Computed values

[AM05] Cu2Si2U [P4/nmm, tetragonal]: magnetization M = 0.43 μB per atom; vs expt.: Cu2Si2U (I4/mmm): net moment 0.35 μB/atom (at 2 K, by magnetisation measurements, on a single crystal)
[GGA-PBEsol] CoPt5Zn4 [P4/mmm, tetragonal], ε_biax = -0.5% in the (001) plane: magnetization M = 0.24 μB per atom
[r²SCAN] As2BaO8V [C2/m, monoclinic]: magnetization M = 0.08 μB per atom
[GGA-PBEsol] Mn7NiN2 [P4/mmm] (remark: doubtful): magnetization M = 0.61 μB per atom
[LDA] CrS [P63/mmc, hexagonal], lattice parameters set to CrSe values: magnetization M = 1.48 μB per atom
[BEEF-vdW] tetragonal rutile O2V, +1.5% strain applied along the [110] axis: magnetization M = 0.33 μB per atom
[LDA] VPtSSe3 [P3m1], on the lattice of TaPtSSe3: magnetization M = 0.19 μB per atom
[r²SCAN] AuCrPd3 [C2/c, monoclinic], AFM stacking of FM (001) layers: magnetization M = 0.00 μB per atom
[HSE] AgCoCuNi [Pmm2, orthorhombic], +1% strain applied along the [001] axis: magnetization M = 0.68 μB per atom
[r²SCAN+SOC] Al2FeHf2Ir2Ni [P-4m2, tetragonal]: magnetization M = 0.03 μB per atom
[r²SCAN] Rb4MoS4 [P-43m]: magnetization M = 0.22 μB per atom
[GGA-PBEsol] AgCu2Mn [R-3m, rhombohedral], P = 10 GPa: magnetization M = 0.00 μB per atom
[r²SCAN+rVV10] GeMnO3 ilmenite, (0001) plane strained biaxially by -1.5%, remaining dimensions unchanged: magnetization M = 0.00 μB per atom
[LDA] CuLa2N3 [Immm, orthorhombic]: magnetization M = 0.00 μB per atom
[GGA-PBEsol] AgMnPd4 [P-1, triclinic], lattice parameters set to MnPd4Cu values: magnetization M = 0.00 μB per atom
[vdW-DF-cx] CrPt3S8 [C2/m, monoclinic]: magnetization M = 0.21 μB per atom
[LDA] MnN [I4/mmm], +2% biaxial strain in the (001) plane, other dimensions held: magnetization M = 0.00 μB per atom
[HSE] O2Rb5RhSe [P4/mmm, tetragonal]: magnetization M = 0.22 μB per atom
[BLYP] CrSe2Te4W2 [P3m1, trigonal]: magnetization M = 0.23 μB per atom
[r²SCAN] Fe4NiPd3 [I4/mmm, tetragonal], ε_biax = +1.6% in the (001) plane: magnetization M = 1.75 μB per atom
[LDA+SOC] MnAu2Ga [Fm-3m], on the lattice of MnRh2Ga: magnetization M = 0.86 μB per atom
[r²SCAN] GdGe2MnRu [I-4m2, tetragonal], (001) plane strained biaxially by +3%, remaining dimensions unchanged: magnetization M = 0.86 μB per atom
[r²SCAN] Co3SiU2 [P63/mmc, hexagonal], ε_biax = +3.6% in the (0001) plane: magnetization M = 0.45 μB per atom
[WC] AuMn4Ta [F-43m, cubic]: magnetization M = 0.27 μB per atom